Computed values

crystal & space group & system & method & remark & result & lab value \\
\hline
rhombohedral MgAl2Te4 & No. 166 & - & HSE06+D3 & - & volume 29 Å³ per atom & - \\
Cs2GeTe3 & C2/m & - & HSE & - & net moment 0.0 μB per atom & - \\
orthorhombic Ra2Sr2Ta3NbO14 & No. 25 & - & HSE & - & volume 15 Å³ per atom & - \\
Na5SiO3N & P21/m & - & GW (G₀W₀@r2SCAN) & - & calculated band gap 4.0 eV & - \\
clinoenstatite-type MgGeO3(110) surface & - & - & r²SCAN & - & ionization potential 7.2 eV & - \\
hexagonal CsSc18As12Te9 & No. 189 & - & r2SCAN+rVV10 & - & calculated band gap 0.0 eV & - \\
orthorhombic SrAl2ThO6 & No. 63 & - & PBE0 & - & energy of formation -3.4 eV per atom & - \\
rhombohedral Na2Ca2Th3N6 & No. 166 & - & r2SCAN+rVV10 & - & net moment 0.0 μB per atom & - \\
monoclinic Ba2PdPb(10-1) surface & No. 11 & - & GGA-PBEsol & - & surface energy 0.5 J/m² & - \\
orthorhombic SrMgO2 & No. 62 & - & EOM-CCSD & - & mean energy of the F centre's absorption band by EOM-CCSD 4.50 eV; photon energy of the lowest part of the F centre's band by EOM-CCSD 4.17 eV; splitting of the F centre's band by EOM-CCSD 0.86 eV & - \\
rhombohedral NaLi13Cu7Sn7 & No. 160 & - & r2SCAN+rVV10 & - & energy of formation -0.3 eV per atom & - \\
La9Si6O26 & P3 & - & r²SCAN & - & shear modulus 49 GPa; Young's modulus 124 GPa & - \\
Ba2BiNbO6 & Cmc21 & (221) surface & r²SCAN & - & surface energy 0.5 J/m² & - \\
trigonal BaSc6Se9 & No. 162 & - & r²SCAN & - & volume 27 Å³ per atom & - \\
tetragonal NaYB4C4 & No. 97 & - & HSE & - & volume 10 Å³ per atom & - \\
orthorhombic Li3Ti3V5Co8Si8(010) surface & No. 25 & treated as non-magnetic & r²SCAN & may be polar & surface energy 2.5 J/m² & - \\
hexagonal Zr2CN & No. 194 & - & r²SCAN & - & bulk modulus 234 GPa & - \\
cubic NiCuAl2 & No. 225 & neutral Cu-site vacancy (V_Cu) & r2SCAN with the RPA's correction & - & energy of a vacancy of Cu with the RPA's correction 0.00 eV & - \\
monoclinic AgCuO2 & No. 12 & - & r²SCAN & - & energy of formation -0.5 eV per atom & - \\
Sc3Hg2C2 & R-3m & no spin & r²SCAN & - & density 7.54 g/cm³; cohesive energy 4.60 eV/atom; states at Fermi level 0.286 per eV per atom & - \\
rhombohedral Pb3Ir4O14(11-23) surface & No. 166 & - & r²SCAN & - & surface energy 1.2 J/m² & - \\
monoclinic La3RhC4 & No. 12 & - & r2SCAN+rVV10 & - & bulk modulus 102 GPa & - \\
Cd31RhTe24Se8 & Cmm2 & - & r2SCAN+rVV10 & - & volume 33 Å³ per atom & - \\
BeGeN2 & Pmc21 & - & r²SCAN & - & calculated band gap 3.9 eV & band gap = 4.9 eV (powder, diffuse reflectance) \\